DFT results

Formula	Space group	Case	Functional	Remark	Volume [Å³/atom]	experimental value
LaY3Sb2Se2	Pm	-0.5% biaxial strain in the (100) plane	GGA-PBEsol	-	26.8	-
Ni2CuIn	P4/mmm, no. 123	-	vdW-DF3-opt2	-	13.0	-
V2MoO8	Cmm2, no. 35	-2% uniaxial strain along [001]	r²SCAN	-	12.9	unstrained V2MoO8 (Cmm2): volume = 13.18 Å³/atom (diffraction)
KRbAu2	P4/mmm	-	PET-OMAD-S (machine-learned potential)	-	31.1	-
Ta3MoCo2	Fmm2, no. 42	-	r²SCAN	-	14.9	-
Ta5Pt	C2/m, no. 12	-0.75% biaxial strain in the (100) plane	r²SCAN	-	17.3	-
Nb6C2ON3	Cm	-	HSE	-	11.5	-
Pb3Zn2Te5	R3m, no. 160	-	r2SCAN+rVV10+SOC	-	32.6	-
Rh3Ga	P63/mmc, no. 194	-	GGA-PBEsol	-	13.6	-
Mg3AsClI2	Pm	-	GGA-PBEsol	-	32.3	-
MgMnPd4Au2N2	I4/mmm, no. 139	-	HISS	not the ground state	13.9	-
NaInHfF6	P312, no. 149	-	GGA-PBEsol	-	18.4	-